Calculated properties

Crystal	Symmetry	Case	Functional	Remark	Volume [Å³/atom]	experiment
MnCrHf2	Fm-3m	-3% uniaxial strain along [111]	DFT (r2SCAN)	-	16.5	-
BaNiSnGe2	I4mm	-	SevenNet-l3i5 (machine-learned potential)	-	22.7	-
Ti2ZrHfO8	P-42m	-	WC	-	10.3	-
AlB4N5	I-4m2	-1% biaxial strain in the (100) plane	DFT (PBEsol)	-	6.6	-
Hg3CdS4	P-43m	-	TM	-	25.8	-
MoTiW2Te8	Pmm2	-	r²SCAN+rVV10	-	26.2	-
WMoNb2S10	P-4m2	-	PET-OMAD-S (machine-learned potential)	-	24.4	-
Pd5Fe3	Cmmm	spins ferromagnetic	DFT (PBEsol)	-	13.7	-
InYb3C	Pm-3m	-	GAM	-	26.4	-
bromine	C2/m	at 6 GPa	r²SCAN+D3(BJ)	-	25.6	Br (Cmce) at ambient pressure: volume 32.99 Å³/atom (170 K, diffraction)
Rh2BaSb2	I4/mmm	-	DFT (PBEsol)	-	24.0	-
CrAsS4	C2/m	started as C2	r²SCAN+rVV10	-	21.0	-
Hf5Se4	I4/m	-	optB88-vdW	-	21.2	-
TaGe	Cmmm	-	MS2	-	18.7	-
AlCoFe2Sc2	C2/m	+2% biaxial strain in the (100) plane	SevenNet-l3i5 (machine-learned potential)	-	14.9	-
HgCa2C3N6	C2/m	-	DFT (r2SCAN)	-	14.4	-
Bi4Cu2Mg2Ba3	P-3m1	-2% biaxial strain in the (0001) plane	vdW-DF2	-	34.5	-
YPd2Al	P63/mmc	+1% biaxial strain in the (0001) plane	r²SCAN+D3(BJ)	-	18.6	-
Sn2Zn2CaBa	Imm2	at 4 GPa	PET-MAD-S 1.6 (machine-learned potential)	-	26.3	-
C10H4Cl2N2S	P-1	-	PET-MAD-S 1.6+D3(BJ) (machine-learned potential)	-	12.7	volume 13.25 Å³/atom (299 K, diffraction)
Co2Cr	Cmcm	+2% biaxial strain in the (001) plane	DFT (r2SCAN)	-	10.6	-
D022 NbAl3	I4/mmm	-2% biaxial strain in the (110) plane	hybrid DFT (HSE06)	-	15.2	-
manganese selenide	P63/mmc	-	DFT (LDA)	not the ground state	15.4	MnSe (P63mc): volume 24.70 Å³/atom (diffraction)
Ni5Mn	P-62m	-	DFT (PBEsol)	-	10.7	-
SrYNaSe3	Cmcm	-	DFT (PBEsol)	-	25.8	-
SnTi4S10	C2/m	+2.4% biaxial strain in the (001) plane	HSE06+D3	-	21.0	-
Ga3PtCd3Ge2	P-62m	-	PET-MAD-S 1.6 (machine-learned potential)	-	18.9	-
Ba2IrRhSb2F2	P-4m2	-	DFT (r2SCAN)	-	22.8	-
FeCoNi3	Imm2	-	DFT (PBEsol)	-	10.5	-
W5Mo4	C2/m	-1% biaxial strain in the (001) plane	PET-MAD-S 1.6 (machine-learned potential)	-	15.7	-
AuSr2LiO4	P4/mmm	+2% biaxial strain in the (001) plane	DFT (PBEsol)	-	14.1	-
SnAg3Sr4	Pmm2	-	DFT (r2SCAN)	-	32.7	-